cubic Zn7Al [Fm-3m] / PET-MAD-S 1.6 (machine-learned potential) / formation energy per atom 0.02 eV atom⁻¹
SrSnF6 [Fm-3m] / DFT (PBEsol) / average electron effective mass 0.73 mₑ
cubic NaLaAuAs [F-43m] / PET-OMat-S (machine-learned potential) / wavenumber of the lowest-lying optical phonon at the Brillouin zone centre (negative if imaginary) 69.35 1/cm / mean κ_lat (T = 300 K) 1.009 W m⁻¹ K⁻¹ / isotopically pure lattice thermal conductivity κ_pure at 300 K, averaged over x, y and z 1.009 W m⁻¹ K⁻¹
trigonal AgAlS2 [P3m1], +3% biaxial (0001) strain at constant perpendicular cell length / hybrid DFT (HSE06) / calculated band gap E_g 2.75 eV [experimental value: unstrained AgAlS2 (I-42d): band gap 3.13 eV (single crystal, room-temperature gap)]
Mg2Zn3CdS2Se4 [P1], -4.5% biaxial strain in the (100) plane / PET-OMat-S (machine-learned potential) / wavenumber of the lowest-lying optical phonon at the Brillouin zone centre (negative if imaginary) 47.00 1/cm
rhombohedral LuCuSe2 [R-3m] / optPBE-vdW (remark: without LO-TO splitting) / highest Γ-point phonon frequency 297 1/cm
PdTeSe [Pmn21] / SG4 / cell volume per atom 22.2 Å^3/atom
Cd5S3Te2 [I-4m2], -0.75% uniaxial strain along [001] / hybrid DFT (HSE06) / lattice parameter a 4.386 Å / lattice parameter c 30.20 Å / crystallographic density D_x 5.220 g/cc / average nearest-neighbor distance ⟨d_NN⟩ 2.644 Å / shortest S nearest-neighbour distance 2.572 Å / maximum distance from S to its first-shell neighbors 2.585 Å
trigonal Pb3S2Se [P-3m1] / DFT (PBEsol) / bulk modulus B 58 GPa
ZrSnPtTe6 [Cm] / r2SCAN+D3(BJ) / cell volume per atom 29.7 Å^3/atom
tetragonal Na4Zn [I4/mmm] / hybrid DFT (HSE06) (remark: without LO-TO splitting) / highest Γ-point phonon frequency 131 1/cm
α-HgS, (11-20) in-plane biaxial strain of +1.6% / r2SCAN+D3(BJ) / cell volume per atom 24.6 Å^3/atom [experimental value: unstrained HgS (P3221): volume 23.55 Å³/atom (diffraction)]
L12 TiCo3 [Pm-3m], (111) in-plane biaxial strain of -1.2% / DFT (r2SCAN) (remark: doubtful) / lattice parameter a 3.565 Å / crystallographic density D_x 8.232 g/cc / average nearest-neighbor distance ⟨d_NN⟩ 2.505 Å / shortest Ti nearest-neighbour distance 2.505 Å / maximum distance from Ti to its first-shell neighbors 2.537 Å / strain along the (111) plane normal 0.665 % [experimental value: unstrained TiCo3 (Pm-3m): a = 3.612 Å (295 K)]
Ga4TeSeS2 [R3m] / rVV10 / cell volume per atom 25.5 Å^3/atom
orthorhombic Hf3AgAu2Zn6 [Immm] / DFT (PBEsol) / formation energy per atom -0.19 eV atom⁻¹
ZrMo4 [R-3m] / DFT (r2SCAN) / electronic density of states near the Fermi level (within about 0.2 eV) 0.525 states/eV per atom
trigonal CsLiCdF6 [P312] / hybrid DFT (HSE06) / wavenumber of the lowest-lying optical phonon at the Brillouin zone centre (negative if imaginary) -344.4 1/cm
tetragonal MnNi2CuN [P4/mmm] / hybrid DFT (HSE06) (remark: not the ground state) / electronic density of states near the Fermi level (within about 0.2 eV) 0.153 states/eV per atom / degree of spin polarisation around E_F -29.63 % / maximum spin magnetic moment on a single atom 3.662 μB
triclinic Li2CaMgBr4Cl2 [P1], uniaxial [010] strain of +1% / hybrid DFT (HSE06) / calculated band gap E_g 5.82 eV
orthorhombic CdMgS2 [Pmn21] / HSEsol / calculated E_g (direct) 2.897 eV
cubic antiperovskite Ni3CuN / HSE12 / calculated band gap E_g 0.00 eV [experimental value: band gap 0 eV (perovskite, a metal, no gap)]
hexagonal Au3Zn [P-6m2] / optB86b-vdW / cell volume per atom 16.8 Å^3/atom [experimental value: Au3Zn (Cmce): volume 16.26 Å³/atom (diffraction)]
orthorhombic HgTe [Pmmn] / DFT (PBEsol) (remark: without LO-TO splitting) / highest Γ-point phonon frequency 146 1/cm [experimental value: HgTe (zinc blende, F-43m): highest zone-centre phonon 116 cm⁻¹ (film, 1.5 K, resonant Raman scattering)]
trigonal CoNiCuAl2 [P3m1] / PET-OMat-S (machine-learned potential) / single-crystal elastic constant C44 43.80 GPa / Poisson's ratio (Voigt–Reuss–Hill average) 0.322 / v_L (polycrystal) 5.969 km s⁻¹ / polycrystalline transverse sound velocity 3.057 km s⁻¹ / Debye temperature from elastic wave velocities 430.3 K